Calculated properties

## WReSe3Te in P3m1, under 6 GPa
PBEsol results
theoretical band gap: 0.00 eV

## ordered In0.5Ga0.5Se, sheet, ε_biax = +0.75% in plane
r²SCAN results
remark: without LO-TO splitting
highest optical phonon frequency at Γ: 266 cm^-1

## ordered Ga0.5Al0.5N in P3m1, under biaxial strain of -1% in the (0001) plane
revTPSS results
theoretical band gap: 2.66 eV

## TaC2 in P6/mmm, on the lattice of TaB2
SCAN results
DOS within ~0.2 eV of E_F: 0.449 states/eV per atom
average electron speed at the Fermi level: 8.442 10⁵ m/s

## aluminum orthoniobate (AlNbO4) in P-4m2
SevenNet-0 (machine-learned potential) results
lowest optical phonon frequency at Γ (imaginary shown as negative): -92.11 cm^-1

## KNaTa2O6 in P4/mmm
SevenNet-0 (machine-learned potential) results
average volume per atom: 12.9 Å³ per atom

## SnSi2O6 in C2, -2.4% biaxial strain in the (001) plane, other dimensions held
PBEsol results
hole effective mass (harmonic mean over directions): 3.063 mₑ
energy relative to the unstrained structure: 4.881 meV per atom
direction-averaged in-plane stress σ_ip (positive for tension): -1.715 GPa

## ordered Sc0.5In0.5N in R-3m, under 8 GPa
PBEsol results
lattice constant a: 3.213 Å
cell length c: 15.36 Å
D_calc: 6.813 g cm⁻³
average nearest-neighbor distance ⟨d_NN⟩: 2.236 Å
minimum first-shell distance around In: 2.292 Å
maximum first-shell In–neighbour separation r_max: 2.292 Å

## Ba3La2S6 in I4/mmm
PBEsol results
D_calc: 4.113 g cm⁻³
average nearest-neighbor distance ⟨d_NN⟩: 2.793 Å
lattice constant a: 5.347 Å
cell length c: 24.92 Å
average of the 5 shortest interatomic distances from the La site: 2.715 Å

## In3Ag5O4 in C2/m, under 4 GPa
PBE results
lattice constant a: 11.09 Å
unit-cell edge length b: 7.799 Å
cell length c: 6.122 Å
D_calc: 6.992 g cm⁻³
average nearest-neighbor distance ⟨d_NN⟩: 2.111 Å
minimum first-shell distance around In: 2.191 Å

## Sr2RuSnO6 in P4/mmm
AM05 results
DOS within ~0.2 eV of E_F: 0.444 states/eV per atom
maximum local spin moment: 0.001 μB

## ordered LiTa0.5Nb0.5O3 in R-3, under 2.5 GPa
HSE06@PBE results
theoretical band gap: 4.78 eV

## ordered HgS0.5Se0.5 in R-3m
PBEsol results
formation energy: -0.07 eV atom⁻¹

## ordered Zr0.25Hf0.75N in Cmmm
PET-OMat-S (machine-learned potential) results
bulk modulus K: 250 GPa

## PtNi3Ge2Si2 in Pm
PBEsol results
DOS within ~0.2 eV of E_F: 0.298 states/eV per atom

## BaSnCO in P3m1, keeping the PbSnCO lattice
HSE06 results
theoretical direct band gap: 1.617 eV

## BaSr2Hf3O9 in P-3m1
HSE06 results
theoretical direct band gap: 5.483 eV

## SrPbO3 in Pm-3m
RPBE+D3 results
remark: doubtful: it includes the strain energy of another functional's geometry
relative energy vs. the Cmcm polymorph: 114.2 meV per atom

## orthorhombic thallium monoiodide
r²SCAN results
theoretical direct band gap: 2.529 eV
measured: band gap = 2.87 eV (single crystal, 2 K, polarised reflectance)

## thortveitite-type indium pyrosilicate, under 5 GPa
PBE0@PBE results
theoretical direct band gap: 5.466 eV

## rock-salt calcium monosulfide in Fm-3m
r2SCAN+D3(BJ) results
theoretical band gap: 2.80 eV
measured: band gap = 4.43 eV (NaCl type, single crystal, 2 K, indirect, X conduction band to Gamma valence band)

## Ge2SiN4 in Imma, relaxed from Imma structure 1
HSE06@PBE results
theoretical direct band gap: 3.595 eV

## elemental silicon-II
rev-vdW-DF2 results
average volume per atom: 15.5 Å³ per atom
measured: Si (Fd-3m): volume = 20.02 Å³/atom (298 K, diffraction)

## Ti8CN7 in Cmmm
rSCAN results
theoretical band gap: 0.00 eV

## SnSi3 in P3m1
vdW-DF-C09 results
remark: without LO-TO splitting
highest optical phonon frequency at Γ: 462 cm^-1

## Mn4V2O9 in P-3c1
r²SCAN results
theoretical E_g sampled on the k-grid (possibly larger than the full-zone gap, set to 0 when less than 0.1 eV): 0.63 eV

## HP3-silicon(IV) sulfide
LDA results
theoretical direct band gap: 2.710 eV

## LiCoSc2 in Fm-3m
PBEsol results
remark: doubtful: differences from other cells or methods may come from unequal k-meshes, smearings or other settings
lowest optical phonon frequency at Γ (imaginary shown as negative): 159.5 cm^-1

## ordered In0.4Ga0.6As in R3m, under biaxial strain of -2% in the (0001) plane
PBE results
average volume per atom: 25.3 Å³ per atom

## PtTe in R-3m
PBE+D3(BJ) results
formation energy: -0.32 eV atom⁻¹

## ordered Mg0.5Zn0.5Cu3 in P4/mmm
LDA results
DOS within ~0.2 eV of E_F: 0.287 states/eV per atom

## Ag3VO4 in C2/c, -1.5% biaxial strain in the (001) plane
r²SCAN results
average volume per atom: 14.3 Å³ per atom
measured: unstrained Ag3VO4 (C2/c): volume = 14.55 Å³/atom (153 K, diffraction)